DFT results

Q: What does HSEsol give for Mg2Sb2O7 in C2/m?
A: The calculated bandgap energy is 4.03 eV.

Task: estimate the hybrid DFT (HSE06) result for tetragonal Sc₄GaN₅ in I4/m.
Answer: calculated bandgap energy 1.59 eV

Q: What does r2SCAN+D3(BJ)-ATM give for rhombohedral Ga₂In₅P₅As₂ in R3m (ε_biax = +1.5% in the (0001) plane, all other strains zero)?
A: The calculated bandgap energy is 0.47 eV.

Task: estimate the WC result for alpha-Zr.
Answer: calculated bandgap energy 0.00 eV
As measured, it has a band gap of 0 eV (a metal, no gap).

Q: What does DD-r2SCANH give for 21R-SiC?
A: The calculated bandgap energy is 3.10 eV.
As measured, it has a band gap of 2.86 eV (21R, exciton energy gap, at 4.2 or 6 K).

Q: What does r2SCAN-L give for hexagonal AgTi₃N₂ in P6₃/mmc?
A: The calculated bandgap energy is 0.00 eV.

Task: estimate the WC result for half-Heusler TiPtGe in F-43m (+2% uniaxial strain along [001]).
Answer: calculated bandgap energy 0.82 eV

Q: What does AM05 give for rhombohedral Cu₂NiBa in R3m?
A: The calculated bandgap energy is 0.00 eV.

Task: estimate the M08-HX result for orthorhombic Zn₃CdSeTe₃ in Amm2 (-0.5% (010) biaxial strain).
Answer: calculated bandgap energy 4.29 eV

Task: estimate the PBEsol+SOC result for rhombohedral Zn₂AuBa in R3m (same cell size and shape as BaCuZn₂).
Answer: calculated bandgap energy 0.00 eV

Q: What does DFT (r2SCAN) give for tetragonal Ca₂Cs₂AsSb in P4mm?
A: The calculated bandgap energy is 2.06 eV.

Q: What does TM give for tetragonal KMg₄SbBi₂ in P4/mmm (uniaxially strained by +2.4% along [001], zero transverse strain)?
A: The calculated bandgap energy is 0.66 eV.